{"formula": "Ti3Cu", "sg": "Pm-3n", "xc": "DFT (PBEsol)", "longitudinal speed of sound in a polycrystal [km/s]": 6.085, "transverse speed of sound in a polycrystal [km/s]": 3.210, "elastic Debye temperature [K]": 433.5}
{"formula": "C54-TiSi2", "case": "+1% (001) biaxial strain", "experiment": "unstrained TiSi2 (face-centred orthorhombic, Fddd): band gap 0 eV (a metal, no gap)", "xc": "DFT (r2SCAN)", "calculated band gap [eV]": 0.00}
{"formula": "SnSSe", "case": "ultrathin sheet, +2.25% in-plane uniaxial strain perpendicular to the shortest lattice vector", "xc": "DFT (PBE)", "ionization energy [eV]": 6.12}
{"formula": "ScInAl2O6", "sg": "R3", "xc": "DFT (PBEsol)", "hole mass (harmonic mean over directions) [m_e]": 1.984, "shear modulus (Hill average) [GPa]": 101.2, "Young's modulus (Hill average) [GPa]": 257.0, "elastic constant C11 [GPa]": 377.2, "elastic constant C12 [GPa]": 167.2}
{"formula": "ordered Mg0.5Zn0.5O", "sg": "Ama2", "xc": "DFT (r2SCAN)", "remark": "doubtful: it includes the strain energy of another functional's geometry", "energy of formation [eV/atom]": -2.26}
{"formula": "Mg3Zn2O5", "sg": "I4/mmm", "xc": "DFT (PBEsol)", "calculated smallest direct gap [eV]": 3.104}
{"formula": "K2Si4O9", "sg": "P-1", "xc": "PBE+D3(BJ)", "calculated band gap [eV]": 4.59}
{"formula": "Zr2AlN", "sg": "P63/mmc", "xc": "PBEsol+SOC", "remark": "doubtful: it includes the strain energy of another functional's geometry", "energy of formation [eV/atom]": -1.22}
{"formula": "PbCaZr2O6", "sg": "R3m", "xc": "DFT (PBEsol)", "volume [Å³/atom]": 14.3}
{"formula": "Li2MnF6", "sg": "P-31m", "experiment": "Li2MnF6 (P-3m1): volume 10.44 Å³/atom (diffraction)", "xc": "DFT (PBEsol)", "volume [Å³/atom]": 9.7}
{"formula": "Al2O3", "sg": "R3m", "xc": "DFT (PBEsol)", "lowest optical phonon at the zone centre (negative if imaginary) [cm⁻¹]": 227.8}
{"formula": "Ni2AgCuSn4", "sg": "P2/m", "xc": "SevenNet-l3i5 (machine-learned potential)", "shear modulus (Hill average) [GPa]": 21.55, "Young's modulus (Hill average) [GPa]": 59.08}
{"formula": "NaSr2LaTi4O12", "sg": "P-42m", "case": "+0.8% biaxial strain in the (001) plane", "xc": "PET-OMat-S (machine-learned potential)", "volume [Å³/atom]": 12.2}
{"formula": "ScCu3In2O6", "sg": "C2/m", "case": "(001)-plane biaxial strain: +1.6%, cell clamped out of plane", "xc": "WC", "mean electron mass [m_e]": 0.60}
{"formula": "InB2N3", "case": "sheet, +0.75% uniaxial strain in its plane, at right angles to a shortest lattice vector", "xc": "DFT (PBE)", "calculated smallest direct gap [eV]": 3.158}
{"formula": "WC-type VC", "xc": "DFT-LDA", "density of states at the Fermi level [states/eV per atom]": 1.089, "mean Fermi velocity [10⁵ m/s]": 2.667, "energy relative to the rocksalt structure [meV/atom]": 378.4}
{"formula": "BiGaPSb", "sg": "Pmm2", "xc": "rSCAN", "density of states within about 0.2 eV of the Fermi level [states/eV per atom]": 0.357, "mean Fermi velocity [10⁵ m/s]": 5.411}
{"formula": "SrMn2As2", "sg": "P-3m1", "xc": "PET-OMat-S (machine-learned potential)", "remark": "not the ground state", "volume [Å³/atom]": 21.2}
{"formula": "WNbS3Se", "case": "ultrathin sheet, -0.75% in-plane uniaxial strain perpendicular to the shortest lattice vector", "xc": "DFT (PBE)", "remark": "doubtful", "work function [eV]": 5.81}
{"formula": "rutile TiO2", "sg": "P42/mnm", "case": "-3% biaxial strain in the (110) plane", "experiment": "unstrained TiO2 (rutile, P42/mnm): smallest direct gap 3.2 eV", "xc": "TPSS", "calculated smallest direct gap [eV]": 2.219}
{"formula": "Zn2NbVO7", "sg": "Ima2", "xc": "PBE+U", "volume [Å³/atom]": 12.9}
{"formula": "LuTiO3Cl", "sg": "C2/m", "xc": "DFT (PBE)", "volume [Å³/atom]": 14.7}
{"formula": "CrTaO4", "sg": "Cmmm", "case": "(001)-plane biaxial strain: -3%, cell clamped out of plane", "experiment": "unstrained CrTaO4 (alloy, P42/mnm): band gap 2.82 eV (UV-vis diffuse reflectance)", "xc": "hybrid DFT (HSE06)", "remark": "doubtful: the step to a band edge, which was taken from another method's bands, may not hold here", "calculated band gap [eV]": 2.16}
{"formula": "SnSi5C6", "sg": "P3m1", "xc": "GFN1-xTB (tight binding)", "volume [Å³/atom]": 11.6}
{"formula": "PtCu3Al8", "sg": "C222", "xc": "EAM (force field)", "remark": "without LO-TO splitting", "top optical phonon [cm-1]": 295}
{"formula": "Cd2ZnS3", "sg": "I-4m2", "xc": "DFT (PBE)", "volume [Å³/atom]": 23.8}
{"formula": "MgCdHg2Te4", "sg": "Pmm2", "case": "+0.75% [001] uniaxial strain", "xc": "DFT (PBE)", "energy relative to the unstrained cell [meV/atom]": 0.130, "uniaxial stress, positive in tension [GPa]": 0.164}
{"formula": "ordered Mo0.75W0.25S2", "sg": "Imm2", "case": "-0.75% [001] uniaxial strain", "xc": "MACE-MPA-0+D3(BJ) (machine-learned potential)", "volume [Å³/atom]": 17.8}
{"formula": "sphalerite-type CdTe", "case": "+1.2% [001] uniaxial strain", "experiment": "unstrained CdTe (cubic, F-43m): density 5.86 g/cm³", "xc": "DFT (PBEsol)", "density [g/cm³]": 5.872, "mean distance to the nearest neighbour [Å]": 2.804, "shortest distance from Te to its first shell of neighbours [Å]": 2.804, "longest distance from Te to its first shell of neighbours [Å]": 2.804, "mean transverse strain [%]": -0.479}
{"formula": "ordered W0.375Mo0.625N", "sg": "P-6m2", "case": "at 4 gigapascals", "xc": "DFT (PBEsol)", "volume [Å³/atom]": 9.8}
{"formula": "BaTiO3", "sg": "Amm2", "experiment": "BaTiO3 (tetragonal, P4mm): smallest direct gap 3.05 eV (single crystal, 298 K, from k^2 extrapolation, optical absorption edge)", "xc": "PBEsol0", "calculated smallest direct gap [eV]": 4.617}
{"formula": "LaNdO3", "sg": "P3m1", "case": "-1% (0001) biaxial strain", "xc": "DFT (PBE)", "volume [Å³/atom]": 15.8}